Calculated properties

We ran PET-MAD-S 1.6 (machine-learned potential) on Al$_2$NP (space group P3m1) (under biaxial strain of -1.2% in the (10$\bar{1}$0) plane) and found that its average volume per atom is 15 Å^3/atom. We ran GGA-PBEsol on zinc-blende AlSb (under biaxial strain of +1.2% in the (111) plane) and found that its hole effective mass (harmonic mean over directions) is 0.168 m0, its energy difference ΔE with respect to the unstrained lattice is 2.910 meV/atom and its direction-averaged in-plane stress σ$_{ip}$ (positive for tension) is 1.335 GPa. Experiment gives unstrained AlSb (F-43m) a hole mass of 0.4 m_e (mean value). When Ba$_2$TiRuO$_6$ (space group P4/mmm) is calculated with rVV10, the bulk modulus K is 162 GPa. We ran GGA-PBE on A-type Eu$_2$O$_3$ (space group P$\bar{3}$m1) (same cell size and shape as Pr$_2$O$_3$) and found that its N(E) within ~0.2 eV of E$_F$ is 1.572 states/eV per atom, its DOS spin polarization near E$_F$ is 100 % and its max. atomic spin moment m$_s$ is 6.117 Bohr magnetons. We ran GLLB-SC on Li$_2$Si$_2$O$_5$ (space group Ccc2) (under biaxial strain of +1% in the (001) plane) and found that its conduction-band effective mass is 0.60 m0. We ran PET-OMat-S (machine-learned potential) on V2GeSn (space group P3m1) (remark: without LO-TO splitting) and found that its highest Γ-point phonon frequency is 312 cm-1. When TiNb$_3$O$_8$ (space group P2/m) is calculated with PET-OMat-S (machine-learned potential) (remark: without LO-TO splitting), the highest Γ-point phonon frequency is 657 cm-1. When Cs$_6$OBr$_4$ (space group R$\bar{3}$c) (+1.6% (0001) biaxial strain, out-of-plane dimension fixed) is calculated with GGA-PBE, the energy difference ΔE with respect to the unstrained lattice is 1.342 meV/atom and the direction-averaged in-plane stress σ$_{ip}$ (positive for tension) is 0.303 GPa. We ran GGA-PBEsol on LaScAlN$_3$ (space group P3m1) and found that its average volume per atom is 12 Å^3/atom. We ran r²SCAN on Ba$_2$CuSe$_3$ (space group P$\bar{6}$) (external pressure of 3 GPa) and found that its average volume per atom is 36 Å^3/atom. When CuMnSb (space group I$\bar{4}$m2) is calculated with GGA-PBE, the a-axis lattice constant is 4.321 angstrom, the lattice constant c is 6.056 angstrom, the volumetric mass density is 7.058 g/cm3, the mean nearest-neighbor separation is 2.638 angstrom, the shortest Sb nearest-neighbour distance is 2.638 angstrom and the longest Sb bond length in the first coordination shell is 2.638 angstrom. When HgCo$_5$O$_8$ (space group F$\bar{4}$3m) is calculated with r²SCAN, the net magnetization is 0.2 μB/atom. We ran GGA-PBE on Ti$_3$Mo$_3$Ge$_5$ (space group Cm) and found that its volumetric mass density is 6.507 g/cm3, its mean nearest-neighbor separation is 2.487 angstrom, its a-axis lattice constant is 6.059 angstrom, its b is 10.64 angstrom, its lattice constant c is 6.533 angstrom and its angle between the a and c axes of the conventional cell is 105.6 deg. When MgHg$_2$S$_2$Se (space group P3m1) is calculated with PET-OMAD-S (machine-learned potential), the average volume per atom is 26 Å^3/atom. When RuIrGa2 (space group P4/mmm) is calculated with DFT-LDA, the ΔE$_f$ is -0.4 eV per atom. We ran WC on ordered Mg$_{0.75}$Zn$_{0.25}$Te (space group Cmmm) (remark: doubtful: it includes the strain energy of another functional's geometry) and found that its ΔE$_f$ is -0.7 eV per atom. We ran PBE+D3(BJ) on Mo2ReS8W (space group No. 25) (uniaxially strained by +0.75% along [001]) and found that its longest W bond length in the first coordination shell is 2.406 angstrom and its average transverse strain is -0.114 %. We ran MACE-MPA-0 (machine-learned potential) on rhombohedral BiFeO$_3$ (space group R3c) (under biaxial strain of -1.5% in the (0001) plane) and found that its average volume per atom is 13 Å^3/atom. Experimentally, unstrained BiFeO3 (R3c) has a volume of 12.40 Å³/atom (10 K, diffraction). When trigonal Se (space group P3$_2$21) (external pressure of 6 GPa) is calculated with r2SCAN+D3(BJ) (remark: without LO-TO splitting), the highest Γ-point phonon frequency is 214 cm-1. Measurements on Se (trigonal, P3121) at ambient pressure find a highest zone-centre phonon of 233 cm⁻¹ (vibrational spectroscopy). We ran PET-MAD-S 1.6 (machine-learned potential) on In$_4$Te$_2$SeS (space group I$\bar{4}$m2) (remark: without LO-TO splitting) and found that its highest Γ-point phonon frequency is 168 cm-1. When Sn2ZrTiO6 (space group Pmm2) (+3% uniaxial strain along [001]) is calculated with MACE-MPA-0 (machine-learned potential), the average volume per atom is 15 Å^3/atom. We ran GGA-PBE on ordered In$_{0.5}$Al$_{0.5}$Sb (space group P3m1) and found that its average volume per atom is 33 Å^3/atom. We ran r²SCAN on 4H-Au and found that its N(E) within ~0.2 eV of E$_F$ is 0.274 states/eV per atom. We ran GGA-PBEsol on NbN (space group Fm-3m) and found that its volumetric mass density is 8.504 g/cm3, its mean nearest-neighbor separation is 2.185 angstrom, its a-axis lattice constant is 4.371 angstrom and its mean distance d$_{avg}$ of the 6 nearest atoms from the Nb site is 2.185 angstrom. In the lab, it shows a density of 8.47 g/cm³ (δ, cubic, B1 (rock-salt), calculated from X-ray lattice constants) and a = 4.385 Å (cubic, powder).